DFT results

| formula | space group | case | functional | calculated electronic band gap [eV] | experiment |
|---|---|---|---|---|---|
| AlGaCu | F-43m | (110) surface plane, 6.1 Å thick | PBE+D4 | 0.00 | - |
| cesium hexachlorotellurate(IV) | Fm-3m | (111) surface plane, 17.4 Å thick | PBEsol | 2.38 | bulk Cs2TeCl6 (Fm-3m): optical gap 3.15 eV (powder, 300 K, UV-vis absorption) |